PET-MAD-S 1.6 (machine-learned potential) predicts that thiospinel tricobalt tetrasulfide ((110)-plane biaxial strain: -0.75%) has an E_strain of 0.833 meV per atom and an average in-plane stress (σxx + σyy)/2 (tensile > 0) of -1.369 GPa. As measured, BaSi2 (P6/mmm) at ambient pressure has a volume of 26.87 Å³/atom (diffraction). DFT-PBE predicts that barium disilicide (BaSi2) (No. 191) (P = 1 GPa) has a volume of 25 Å³/atom. DFT-PBE predicts that YAlGe (Cmcm) has a formation energy of -0.7 eV/atom. DFT-PBEsol gives HfZrTi2O8 (P2) (remark: doubtful: it includes the strain energy of another functional's geometry) a formation energy of -3.4 eV/atom. DFT-r2SCAN gives Ni1 Si2 Zr1 (No. 31) ((001)-plane biaxial strain: +1.6%) a DOS within ~0.2 eV of EF of 0.258 states/eV per atom. DFT-PBE predicts that Mn2 Ti1 (No. 194) ((0001)-plane biaxial strain: -1.2%) has a DOS within ~0.4 eV of EF of 1.238 states/eV per atom, a spin polarization near EF of 7.90 %, a maximum local spin moment of 0.762 μB, an E_strain of 3.998 meV per atom and an average in-plane stress (σxx + σyy)/2 (tensile > 0) of -4.280 GPa. DFT-r2SCAN gives Hf1 O6 Sn2 Ti1 (No. 107) a computed E_gap of 1.7 eV. PET-OMat-S (machine-learned potential) gives Ta2WMoP4 (P3m1) a formation energy of -0.7 eV/atom. DFT-PBEsol predicts that O4 Ta1 Ti1 (No. 65) (cell parameters taken from YTaO4) has a DOS within ~0.2 eV of EF of 0.643 states/eV per atom, a spin polarization near EF of 80.29 % and a maximum local spin moment of 0.727 μB. WC predicts that Ni1 Pt3 Si4 (No. 6) has a DOS within ~0.2 eV of EF of 0.286 states/eV per atom. DFT (LDA) gives O5 Ta1 V1 (No. 6) (cell parameters taken from TaNbO5) (remark: doubtful) a ⟨dNN⟩ of 1.858 angstrom. revPBE gives HfZrAs4 (Pmn21) (-3% biaxial strain in the (100) plane) a volume of 19 Å³/atom. SevenNet-0 (machine-learned potential) predicts that Al2 As3 Ga1 (No. 156) has a Voigt–Reuss–Hill shear modulus of 31.60 GPa, a VRH Young's modulus of 81.57 GPa, a ν_VRH of 0.290, an empirical-model Hv of 4.772 GPa, a polycrystalline longitudinal elastic wave velocity vl of 5.117 km s⁻¹ and a polycrystalline shear wave velocity of 2.780 km s⁻¹. PBE+D3(BJ) gives Bi4Sb2Te5Se (P3m1) a volume of 32 Å³/atom. DFT-PBE gives Ge2 Li2 Mg1 Sn1 (No. 160) ((0001)-plane biaxial strain: +1.6%) a DOS within ~0.2 eV of EF of 0.174 states/eV per atom, an E_strain of 2.936 meV per atom and an average in-plane stress (σxx + σyy)/2 (tensile > 0) of 1.413 GPa. MACE-MPA-0 (machine-learned potential) predicts that Al1 As4 B2 Ga1 (No. 111) has a bulk modulus of 79 GPa. In experiments on CuCr2O4 (I41/amd), the net moment is 0.104 μB/atom (at 2 K, by SQUID magnetometry, on a powder). DFT-PBE predicts that cubic spinel copper chromite ((111)-plane biaxial strain: -0.75%) has a net magnetization of 0.7 Bohr magnetons per atom. DFT-PBEsol predicts that indium phosphate (InPO4) (No. 62) ([010] axis strained uniaxially by -1.2%) has a computed lowest direct band-gap energy E_dir of 3.100 eV. HSE06@PBE predicts that smithsonite (zinc carbonate) has a computed E_gap of 5.8 eV. r2SCAN+SOC predicts that B7 In1 N8 (No. 187) (remark: doubtful) has a DOS within ~0.4 eV of EF of 0.058 states/eV per atom. DFT (LDA) gives Ge1 O8 Si1 Zr2 (No. 82) ([100] axis strained uniaxially by -3%) a computed E_gap of 4.1 eV. LAK gives HfSi (Cmmm) (on the lattice of TiSi) a computed E_gap of 0.0 eV. DFT-PBE gives C1 Hf1 N2 Zr2 (No. 107) ((001)-plane biaxial strain: +2.4%) a DOS within ~0.2 eV of EF of 0.287 states/eV per atom, an E_strain of 23.33 meV per atom and an average in-plane stress (σxx + σyy)/2 (tensile > 0) of 11.93 GPa. DFT-PBE gives P1 Pb1 S1 Y1 (No. 123) ((001)-plane biaxial strain: -1.5%) a volume of 24 Å³/atom. DFT (LDA) gives Mg5 S1 Te4 (No. 160) a directionally averaged hole effective mass (harmonic mean) of 0.419 m_e. MS2 predicts that Cd1 Mg4 S5 (No. 156) (remark: doubtful: it includes the strain energy of another functional's geometry) has a formation energy of -1.4 eV/atom. DFT-PBEsol gives an atomically thin sheet of Fe2 S1 Te1 (+4.8% in-plane uniaxial strain perpendicular to the shortest lattice vector, other dimensions fixed) (remark: doubtful) an E_strain of 5.629 meV per atom and an in-plane uniaxial stress (+ tensile, − compressive) of 1.477 N/m. rSCAN gives nitinol (TiNi) (No. 129) a Fermi-level density of states of 1.076 states/eV per atom and a mean carrier speed at the Fermi energy of 2.137 10⁵ m/s. DFT (LDA) predicts that an atomically thin sheet of S5 Se3 Sn4 (remark: doubtful) has a CBM depth below vacuum of 5.4 eV. In experiments on Ti2N (I41/amd), the volume is 12.58 Å³/atom (diffraction). PET-OMat-S (machine-learned potential) predicts that delta′-dititanium nitride has a volume of 13 Å³/atom. DFT-r2SCAN predicts that an atomically thin sheet of Bi1 In3 Se3 Te3 has a formation energy of -0.5 eV/atom. DFT-PBE predicts that Cd1 La2 Ni1 Sb4 (No. 115) has a mass per unit volume of 7.404 g/cm^3, a ⟨dNN⟩ of 3.010 angstrom, an a of 4.401 angstrom, a lattice parameter c of 10.84 angstrom and a mean distance between the cadmium site and the 4 closest atoms of 2.823 angstrom.